DFT results

We ran GGA-PBEsol on Cd2Se3Zn (#156) and found that its average volume per atom is 26 Å³/atom.
We ran CHGNet 0.3.0+D3(BJ) (machine-learned potential) on indium monotelluride (#194) (uniaxial strain ∥ [11-20]: +0.8%) and found that its average volume per atom is 35 Å³/atom. Experiment gives unstrained InTe (Fm-3m) a volume of 29.22 Å³/atom (diffraction).